formula; space group; case; measured; functional; result
ScHf10N12; P-31m; -; -; r²SCAN; "density 12.04 g/cm³; energy above competing phases 57 meV/atom; cohesive energy 7.33 eV/atom; states at Fermi level 0.32 per eV per atom"
trigonal Li3TeI; P-3m1, trigonal; (0001)-oriented surface; -; r2SCAN+rVV10; surface energy 0.08 J/m2
tetragonal TlBeF5; I-4, tetragonal; -; -; r2SCAN+rVV10; calculated band gap 3.52 eV
Ba3In2O5Cl2; I4/mmm; -; volume 18.64 Å³/atom (diffraction); r2SCAN+rVV10; volume 18.6 Å³/atom
cubic Rb3TaS4; I-43m, cubic; -; -; r2SCAN+rVV10; net magnetic moment 0.00 μB/atom
orthorhombic KIrGe; Cmcm, orthorhombic; -; -; r²SCAN; "density 5.62 g/cm³; energy above competing phases 12 meV/atom; cohesive energy 4.31 eV/atom; states at Fermi level 0.21 per eV per atom"
KNi12B6; R-3m; -; -; r²SCAN; net magnetic moment 0.00 μB/atom
Ir/AlP(2 ML)/GaP(110); -; -; -; GGA-PBEsol; "log10 of the density of mid-gap states 13.39 per eV and cm²; work of separation 2.29 J/m²"
orthorhombic ReO3F (perrhenyl fluoride); Cmc2_1, orthorhombic; -; -; r2SCAN+rVV10; "density 5.93 g/cm³; cohesive energy 5.32 eV/atom"
monoclinic LaTaC2; C2/m, monoclinic; -; -; r²SCAN; formation energy -0.42 eV/atom
trigonal Au3ScO6; P-3m1, trigonal; -; -; r2SCAN+rVV10; formation energy -1.06 eV/atom
SiGeO4 with the CAN topology and 12 –CF2– linkages; -; -; -; r2SCAN-D4; "stiffness under even strain 40.0 GPa; density 2.64 g/cm³"
hexagonal BaZrGe3O9; P-6c2, hexagonal; -; -; r²SCAN; formation energy -2.48 eV/atom
EuCo2Al9; P6/mmm; -; -; r²SCAN; calculated band gap 0.00 eV
monoclinic CsAlSe2; C2/c, monoclinic; start: r²SCAN; -; G0W0@r2SCAN; "least direct gap by G0W0 from r2SCAN 4.77 eV; excess of the least direct gap over the band gap by G0W0 from r2SCAN 0.01 eV"
beta-lead(II) oxide; Pbcm, orthorhombic; -; "density 9.642 g/cm³ (orthorhombic); PbO (P4/nmm): smallest direct gap 2.84 eV (300 K, optical absorption)"; HSE06+D3; "calculated least direct gap 3.20 eV; density 10.03 g/cm³; energy above competing phases 10 meV/atom"